| Compound | Symmetry | System | Theory | Bulk modulus [GPa] | experimental value |
|---|---|---|---|---|---|
| NbSi2 | P6_222 | on the lattice of MoSi2 | MACE-MPA-0 (machine-learned potential) | 322 | unstrained NbSi2 (P6222): bulk modulus = 191.5 GPa (single crystal, resonant ultrasound spectroscopy) |